Computed values

Compound & Symmetry & observed & Method & Result \\
\hline
KTaO3 & Fd-3m & band gap 4.6 eV (powder) & DD-r2SCANH with spin-orbit coupling & computed band gap 5.9 eV \\
CsSbSe$_{2}$ & C2/c & - & hybrid DFT (HSE06) & computed E$_{g}$^dir 2.24 eV \\
Br$_{2}$CrIK & P4/mbm & - & r2SCAN+rVV10 & ρ$_{calc}$ 4.22 g/cm^3; E$_{hull}$ (compound itself excluded from the hull) 16 meV per atom; atomisation energy per atom 3.07 eV atom⁻¹; DOS at E$_{F}$ 0.21 per eV per atom \\
Rb3NbTe4 & I-43m & - & r2SCAN+rVV10 & magnetic moment per atom 0.0 μB per atom \\
Ba$_{2}$FFeP$_{2}$ & P$\bar{4}$m2 & - & DFT (r2SCAN) & ρ$_{calc}$ 4.59 g/cm^3; E$_{hull}$ (compound itself excluded from the hull) 255 meV per atom; atomisation energy per atom 4.27 eV atom⁻¹; DOS at E$_{F}$ 0.07 per eV per atom \\
Ge$_{2}$ScZr & Amm2 & - & DFT (PBE) & volume 19 A^3/atom \\
KAlWO5 & P-3m1 & - & DFT (r2SCAN) & formation energy per atom -2.6 eV atom⁻¹ \\
CsCoI4 & P-1 & - & r2SCAN+U+rVV10 & ρ$_{calc}$ 4.65 g/cm^3; E$_{hull}$ (compound itself excluded from the hull) 56 meV per atom \\
Mn3Ni5Be8 & I4/mmm & - & r2SCAN+rVV10 & magnetic moment per atom 0.5 μB per atom \\
rhodochrosite (MnCO3) & R-3c & - & PBEsol+U+V & d character of the VBM (PBEsol+U+V) 16 %; average linear-response Hubbard U 6.76 eV; mean extended Hubbard parameter V for metal–ligand pairs (linear response) 0.93 eV \\
monoclinic CoO$_{6}$Sr$_{2}$W & - & - & r2SCAN+U & magnetic moment per atom 0.0 μB per atom \\
AgNbRb$_{2}$S$_{4}$ & Fddd & volume 29.60 Å³/atom (diffraction) & DFT (r2SCAN) & volume 30 A^3/atom \\